First-principles data

Pb2InO3Br (P222_1) / DFT-HSE06 / calculated smallest direct band-gap energy Eg,dir: 2.68 eV
Ni13O14 (R-3) / r²SCAN+U / net spin moment: 0.00 μB/atom
MnCo2PdN (P4mm) / DFT-r2SCAN / volume: 11.5 Å^3/atom
MgAgAs (F-43m) / DFT-r2SCAN / volume: 20.7 Å^3/atom; vs experiment: volume = 20.25 Å³/atom (diffraction)
Na2Ti3Br8 (R-3m) / r²SCAN+rVV10 / max. atomic moment: 1.56 Bohr magnetons / saturation magnetization: 0.07 T / energy of the lowest non-ferromagnetic order relative to the ferromagnetic state: -22 meV per magnetic atom
Y4MgSe3S4 (Cm), compare: mixture / BEEF-vdW / BEEF-vdW formation energy: -1.919 eV per atom / standard deviation σ_BEEF of the formation energy E_f: 0.175 eV per atom / ensemble spread of the energy of decomposition into competing phases: 11 meV/atom / proportion of ensemble members predicting it to be more stable than the competing-phase mixture: 0.0 %
LuAgS2 (I4_1md) / r²SCANh / formation energy: -1.54 eV per atom
CsCaLuF6 (F-43m) / DFT-r2SCAN / formation energy: -3.99 eV per atom
AuCrTe4 (P2/m) / DFT-r2SCAN / net spin moment: 0.00 μB/atom
K2NbClF6 (Fmm2) / r²SCAN+rVV10 / calculated energy gap: 3.85 eV
Ta2Os4BeSi (P4/mmm) / DFT-r2SCAN / formation energy: -0.40 eV per atom
Cs2Sn2Se5 (C2) / r²SCAN+rVV10 / net spin moment: 0.00 μB/atom
Na2Cr2O7 (C2) / DFT-PBE / formation energy: -1.86 eV per atom; vs experiment: Na2Cr2O7 (P-1): formation enthalpy = -1978.6 kJ/mol (298 K)
ZnMnSe2 (R3m) / DFT-r2SCAN / calculated energy gap: 1.72 eV
YWO4Br (P-1) / r²SCAN+rVV10 / K0: 47 GPa
Ta2VCo (Amm2) / DFT-r2SCAN (remark: the magnetic order is undecided) / max. atomic moment: 0.58 Bohr magnetons / saturation magnetization: 0.00 T / abs((N_↑ − N_↓)/(N_↑ + N_↓)) at EF: 0.0 % / energy of the lowest non-ferromagnetic order relative to the ferromagnetic state: -2 meV per magnetic atom